Calculated properties

compound	space group	system	method	remark	result	experiment
monoclinic K$_{2}$LiBO$_{3}$	C2	valence-band holes	HSE06 with spin–orbit coupling	The holes are so heavy that they may hop rather than move in bands, which the calculation assumes	thermopower at 300 K for a doping level of 1e+18 cm⁻³ 792 μV K⁻¹; thermopower at 300 K for a doping level of 1e+19 cm⁻³ 594 μV K⁻¹; thermopower at 300 K for a doping level of 1e+20 cm⁻³ 395 μV K⁻¹; thermopower at 300 K for a doping level of 1e+21 cm⁻³ 194 μV K⁻¹	-
tetragonal DyBi$_{2}$O$_{4}$Br	P4/mmm	at 600 K	r2SCAN	-	a-axis κ$_{ph}$ within one 100 nm crystallite 3.8 W/m-K; κ$_{L}$ ∥ b (within one 100 nm grain) 3.8 W/m-K; phonon thermal conductivity in the c direction inside one 100 nm grain 0.60 W/m-K	-
rhombohedral SrNiF$_{6}$	R$\bar{3}$m	valence-band holes	r2SCAN+U with spin–orbit coupling	-	thermopower at 300 K for a doping level of 1e+18 cm⁻³ 667 μV K⁻¹; thermopower at 300 K for a doping level of 1e+19 cm⁻³ 469 μV K⁻¹; thermopower at 300 K for a doping level of 1e+20 cm⁻³ 276 μV K⁻¹; thermopower at 300 K for a doping level of 1e+21 cm⁻³ 116 μV K⁻¹	-
orthorhombic BaTa$_{6}$O$_{16}$	Amm2	-	r2SCAN	has imaginary modes	largest imaginary phonon frequency -54 cm-1; maximum phonon wavenumber 979 cm-1; highest zone-center longitudinal optical phonon frequency 954 cm-1	-
tetragonal CaMnTi$_{2}$O$_{6}$	P4$_{2}$mc	at 300 K	r2SCAN+U	-	median mean free path of heat carriers 19 nm; median speed of heat-carrying phonons 4.1 km s⁻¹; median relaxation time τ of the heat carriers 5.2 ps	-
monoclinic C$_{16}$H$_{10}$CoN$_{12}$	C2/m	-	r2SCAN+rVV10	has imaginary modes; without LO-TO splitting	highest Γ-point phonon frequency 3264 cm-1	-
orthorhombic Sc(TeO$_{3}$)F	Pnna	-	r2SCAN	without LO-TO splitting	highest Γ-point phonon frequency 829 cm-1	-
monoclinic MnIn$_{2}$F$_{8}$	C2/m	-	r2SCAN+U	-	phonon free energy at 50 K 48 meV atom⁻¹; phonon free energy at 100 K 45 meV atom⁻¹; phonon free energy at 200 K 32 meV atom⁻¹; phonon free energy at 298 K 10 meV atom⁻¹; phonon free energy at 600 K -99 meV atom⁻¹; phonon free energy at 1000 K -300 meV atom⁻¹	-
rhombohedral PrZr$_{3}$F$_{15}$	R3m	-	r2SCAN	without LO-TO splitting	highest Γ-point phonon frequency 653 cm-1	-
alpha-gadolinium sesquisulfide	-	-	r2SCAN	-	average phonon frequency of the Gd atoms 106 cm-1; average phonon frequency of the S atoms 231 cm-1	-
hexagonal strontium oxychloride	P6$_{3}$mc	-	r2SCAN+rVV10 and r2SCAN	-	max. longitudinal piezo coefficient e 0.21 C m⁻²; maximum longitudinal piezoelectric strain coefficient 5.3 pC/N; maximum shear piezoelectric charge constant 6.8 pC/N; hydrostatic piezoelectric strain coefficient (magnitude) 1.2 pC/N; largest longitudinal open-circuit electric field per unit uniaxial stress 77.6 mV m/N; largest squared thickness coupling factor 1.0 %	-
antiperovskite Ca$_{3}$BiN	-	-	HSE06 with spin–orbit coupling	-	intrinsic electron or hole concentration at 300 K 2.6e+13 cm⁻³; intrinsic electron or hole concentration at 600 K 3.7e+16 cm⁻³; intrinsic electron or hole concentration at 900 K 5.8e+17 cm⁻³	-
monoclinic PtSnS$_{4}$	P2/m	-	r2SCAN+rVV10	-	energy above the convex hull 7 meV atom⁻¹; cohesive energy of the solid 4.15 eV/atom; theoretical density 5.85 g/cm³; spin-orbit-corrected formation energy per atom -0.498 eV/atom	-
monoclinic Cu$_{2}$SiS$_{3}$	-	S 2p3/2 core electrons	HSE06	-	E$_{B}$ measured from E$_{VBM}$ 161.78 eV	-
tetragonal Zn$_{2}$SiTe$_{4}$	I$\bar{4}$2m	-	r2SCAN+rVV10	-	root-mean-square displacement of zinc along the c axis at 298 K 0.124 Å; rms thermal displacement of Zn atoms normal to the c axis at 298 K 0.122 Å; root-mean-square displacement of silicon along the c axis at 298 K 0.096 Å; rms thermal displacement of Si atoms normal to the c axis at 298 K 0.111 Å; root-mean-square displacement of tellurium along the c axis at 298 K 0.111 Å; rms thermal displacement of Te atoms normal to the c axis at 298 K 0.108 Å	-
Ba5TeS4	C2/m	at 300 K	r2SCAN+rVV10	-	frequency at 50% cumulative lattice thermal conductivity 33 cm-1; frequency at 90% cumulative lattice thermal conductivity 82 cm-1	-
ScAlSe3	Pnma	at 300 K	r2SCAN+rVV10	-	a-axis κ$_{ph}$ within one 100 nm crystallite 1.8 W/m-K; κ$_{L}$ ∥ b (within one 100 nm grain) 8.7 W/m-K; phonon thermal conductivity in the c direction inside one 100 nm grain 1.8 W/m-K	-
orthorhombic BaAl$_{2}$Se$_{4}$	Cccm	-	r2SCAN+rVV10	-	average self-force constant of Ba 61 N/m; average self-force constant of Al 178 N/m; average self-force constant of Se 122 N/m	-
rhombohedral BiInSe$_{3}$	R3m	-	r2SCAN with spin–orbit coupling	The undoped crystal's own electrons and holes change the coefficient by 10 μV/K or more up to 10¹⁸ per cm³ at 600 K and up to 10¹⁹ at 900 K, and the second set's often at heavier doping and lower temperature too. Those values hang on the gap, and on giving electrons and holes the same relaxation time. r2SCAN usually makes a gap too narrow. HSE06 gives these bands a gap of 0.64 eV	intrinsic electron or hole concentration at 300 K 3.5e+14 cm⁻³; intrinsic electron or hole concentration at 600 K 1.5e+17 cm⁻³; intrinsic electron or hole concentration at 900 K 1.8e+18 cm⁻³	-
rhombohedral NaCd$_{4}$P$_{3}$	R$\bar{3}$m	-	r2SCAN with spin–orbit coupling	The undoped crystal's own electrons and holes change the coefficient by 10 μV/K or more up to 10¹⁸ per cm³ at 600 K and up to 10¹⁹ at 900 K, and the second set's often at heavier doping and lower temperature too. Those values, of which some even have their sign reversed, hang on the gap, and on giving electrons and holes the same relaxation time. r2SCAN usually makes a gap too narrow. HSE06 gives these bands a gap of 0.65 eV	thermopower S (undoped, a direction, 300 K) -481 μV K⁻¹; thermopower S (undoped, a direction, 600 K) -243 μV K⁻¹; thermopower S (undoped, a direction, 900 K) -185 μV K⁻¹; undoped thermopower at 300 K with ∇T along c -491 μV K⁻¹; undoped thermopower at 600 K with ∇T along c -224 μV K⁻¹; undoped thermopower at 900 K with ∇T along c -122 μV K⁻¹	-
cubic ordered Ga$_{0.75}$Al$_{0.25}$Sb	P$\bar{4}$3m	mobile electrons	r2SCAN with spin–orbit coupling	The undoped crystal's own electrons and holes change the coefficient by 10 μV/K or more up to 10¹⁸ per cm³ at 600 K and up to 10¹⁹ at 900 K, and the second set's often at heavier doping and lower temperature too. Those values hang on the gap, and on giving electrons and holes the same relaxation time. r2SCAN usually makes a gap too narrow. HSE06 gives these bands a gap of 0.83 eV	thermopower at 300 K for a doping level of 1e+18 cm⁻³ -373 μV K⁻¹; thermopower at 300 K for a doping level of 1e+19 cm⁻³ -187 μV K⁻¹; thermopower at 300 K for a doping level of 1e+20 cm⁻³ -62 μV K⁻¹; thermopower at 300 K for a doping level of 1e+21 cm⁻³ -34 μV K⁻¹	-
rhombohedral Zn$_{3}$ScGaO$_{6}$	R3m	at 300 K	r2SCAN	-	lattice heat conductivity 20 W/m-K; lattice contribution to thermal conductivity in the isotopically pure limit 20 W/m-K; lattice thermal conductivity at a grain size of 100 nm 11 W/m-K; thermal diffusivity of the lattice 7.0 mm²/s; volumetric heat capacity at constant volume 2.81 MJ/(m³ K); heat-capacity-weighted mean anharmonic linewidth relative to frequency (%) 1.4	-
tetragonal MgHfWO$_{6}$	P4$_{2}$nm	-	r2SCAN	-	total (electronic + ionic) dielectric constant 28	-
half-Heusler ZrCoSb	-	at 300 K	r2SCAN	-	lattice heat conductivity 26 W/m-K; lattice contribution to thermal conductivity in the isotopically pure limit 27 W/m-K; lattice thermal conductivity at a grain size of 100 nm 17 W/m-K; thermal diffusivity of the lattice 12 mm²/s; volumetric heat capacity at constant volume 2.08 MJ/(m³ K); heat-capacity-weighted mean anharmonic linewidth relative to frequency (%) 0.44	thermal conductivity 19 W/(m K) (polycrystal, 295 K)
monoclinic arsenic selenide	C2/m	-	r2SCAN with spin–orbit coupling	The undoped crystal's own electrons and holes change the coefficient by 10 μV/K or more up to 10¹⁸ per cm³ at 600 K and up to 10¹⁹ at 900 K, and the second set's often at heavier doping and lower temperature too. Those values, of which some even have their sign reversed, hang on the gap, and on giving electrons and holes the same relaxation time. r2SCAN usually makes a gap too narrow. HSE06 gives these bands a gap of 1.03 eV	intrinsic electron or hole concentration at 600 K 9.3e+16 cm⁻³; intrinsic electron or hole concentration at 900 K 2.1e+18 cm⁻³	-
monoclinic Ag$_{2}$HgSiSe$_{2}$S$_{2}$	C2	valence-band holes	r2SCAN with spin–orbit coupling	The undoped crystal's own electrons and holes change the coefficient by 10 μV/K or more up to 10¹⁸ per cm³ at 600 K and up to 10¹⁹ at 900 K, and the second set's often at heavier doping and lower temperature too. Those values, of which some even have their sign reversed, hang on the gap, and on giving electrons and holes the same relaxation time. r2SCAN usually makes a gap too narrow. HSE06 gives these bands a gap of 1.25 eV	thermopower at 900 K for a doping level of 1e+18 cm⁻³ -146 μV K⁻¹; thermopower at 900 K for a doping level of 1e+19 cm⁻³ 437 μV K⁻¹; thermopower at 900 K for a doping level of 1e+20 cm⁻³ 327 μV K⁻¹; thermopower at 900 K for a doping level of 1e+21 cm⁻³ 153 μV K⁻¹	-
4H-silicon carbide	P6$_{3}$mc	mobile electrons	HSE06 with spin–orbit coupling	-	maximum power factor divided by relaxation time at 300 K 13 ×10¹⁰ W/(m K² s); maximum power factor divided by relaxation time at 600 K 45 ×10¹⁰ W/(m K² s); maximum power factor divided by relaxation time at 900 K 85 ×10¹⁰ W/(m K² s)	-
CaLaFeWO6	P1	-	r2SCAN+U and HSE06	-	total (electronic + ionic) dielectric constant 23	-
cubic Ag$_{3}$(SeO$_{4}$)F	P$\bar{4}$3m	-	r2SCAN	-	single-crystal elastic constant C11 75.8 GPa; single-crystal elastic constant C12 69.4 GPa; single-crystal elastic constant C44 7.8 GPa	-
K2Sn(OH)6	R-3	at 300 K	r2SCAN	-	a-axis κ$_{ph}$ within one 100 nm crystallite 1.9 W/m-K; κ$_{L}$ ∥ b (within one 100 nm grain) 1.9 W/m-K; phonon thermal conductivity in the c direction inside one 100 nm grain 2.5 W/m-K	-
2H-WS2	P63/mmc	-	HSE06 with spin–orbit coupling	-	intrinsic electrical conductivity divided by the relaxation time at 900 K 0.00086 ×10¹⁸ per Ω m s	-
4H-tin disulfide	-	-	r2SCAN+rVV10	-	P$_{s}$ 0.0 μC/cm2; barrier height for polarisation switching, upper bound 5.7 meV atom⁻¹; potential-well depth of the polar phase (upper limit) 5.7 meV atom⁻¹; total-energy difference E(nonpolar reference) − E(polar) 5.7 meV atom⁻¹	-